formula & space group & functional & volume [Å^3/atom] & experimental value \\
\hline
CaZrS3 & C2/m & r2SCAN+rVV10 & 24.0 & - \\
Hg2Sb2O7 pyrochlore & - & SCAN & 12.8 & - \\
CsRbC2O4 & Pmc21 & r2SCAN+rVV10 & 16.9 & - \\
K12Cd6Te11 & Cm & r2SCAN+rVV10 & 37.9 & - \\
kyanite-type Al2GeO5 & P-1 & DFT-r2SCAN & 9.7 & - \\
GeAs2Te5 & Pnma & r2SCAN+rVV10 & 37.2 & - \\
Ni8CuZn2Si12P & F-43m & DFT-PBEsol & 13.0 & - \\
Hf6N2Po & C2221 & DFT-r2SCAN & 18.0 & - \\
CoAl2O4 spinel & - & r2SCAN+U & 9.5 & - \\
monoclinic WO3 & P21/c & r2SCAN+U & 13.3 & volume = 13.22 Å³/atom (diffraction) \\
KTi4Mo2N7 & P-3m1 & DFT-r2SCAN & 10.4 & - \\
Al15BiSb8As8 & C2 & HSEsol & 26.0 & - \\
Fe2Ge2Si & P4/mmm & DFT-r2SCAN & 12.5 & - \\
Sr3ScIrO6 & R-3c & DFT-r2SCAN & 13.7 & - \\
HfTaO3N & P21 & DFT-r2SCAN & 11.2 & - \\
Ta2Ru & P4/mmm & DFT-r2SCAN & 16.5 & - \\
Ba3InIrO3 & P4/nmm & DFT-r2SCAN & 21.3 & - \\
LiSc6RuI12 & R-3 & r2SCAN+rVV10 & 32.4 & - \\
CsNdTe2 & R-3m & vdW-DF-cx & 40.2 & volume = 40.78 Å³/atom (diffraction) \\
Mg2NiRhSb2 & P-4m2 & DFT-r2SCAN & 19.1 & - \\
ordered W0.5Mo0.5S2 & Pnma & DFT-r2SCAN & 19.3 & - \\
K2HgTiTe4 & I-42m & r2SCAN+rVV10 & 32.7 & - \\
NaNiAl2 & Cmcm & DFT-r2SCAN & 19.1 & - \\
Si3As4Te12 & I-43d & r2SCAN+rVV10 & 42.4 & - \\
Sr2Ta2O7 & Cmc21 & DFT-r2SCAN & 14.0 & volume = 13.84 Å³/atom (diffraction) \\
CaDyScO4 & Pnma & DFT-r2SCAN & 12.7 & - \\
Ca9(HTe)(OH)17 & Cm & r2SCAN+rVV10 & 11.8 & - \\
SrZnPF & P4/nmm & r2SCAN+rVV10 & 17.9 & volume = 18.31 Å³/atom (diffraction) \\
LaTa2VO9 & P21 & DFT-r2SCAN & 12.7 & - \\
Na3Li8Ti19WB48 & P6/mmm & DFT-r2SCAN & 10.2 & - \\
Mo8Re4PdSb2 & I4/mmm & DFT-r2SCAN & 16.4 & - \\
LiMgInTeO6 & R3 & DFT-r2SCAN & 11.0 & - \\